DFT-PBEsol gives the rhombohedral intermetallic NiCu₈Ga₆ (101̄1) surface [R3̄, rhombohedral] (11.0 Å slab) a density of states within about 0.2 eV of the Fermi level of 0.346 states/eV per atom. HISS predicts that La substituting for V (12-fold site) in V3B2 [P4/mbm] (1 in 18) has a density of states within about 0.4 eV of the Fermi level of 0.251 states/eV per atom. DFT-HSE06 gives the (101) surface of Nb5Al3 [I4/mcm] (9.1 Å film) (remark: doubtful: it includes the strain energy of another functional's geometry) a surface energy of 2.33 J/m². DFT-r2SCAN predicts that orthorhombic Hf₂ZrTiGe₄O₁₆ [Pmm2, orthorhombic] has a hole mass (harmonic mean over directions) of 1.714 m_e and an energy of mixing from HfTiGe2O8 and HfZrGe2O8 in the Imm2 structure of 5.558 meV/atom. DFT-r2SCAN predicts that a sheet of Ga₄TeSeS₂ (remark: doubtful) has an electron affinity of 3.86 eV. DD-RSH-CAM gives monoclinic yttrium niobate a calculated widest gap near the Fermi level of 6.281 eV and a calculated gap between filled and empty levels of 6.281 eV. In experiments on it, the band gap is 4.1 eV (powder, absorption edge and luminescence excitation). DFT-PBEsol gives a Hf-for-Fe substitution (next to 4 Fe and 4 Si) in cubic triiron silicide [Fm3̄m, cubic] (1 in every 24 substituted) a substitution energy of 1.11 eV. rVV10 gives monoclinic tin platinum sulfide (Sn₃Pt₂S₁₀) [C2/m, monoclinic] a volume of 22.3 Å³ per atom.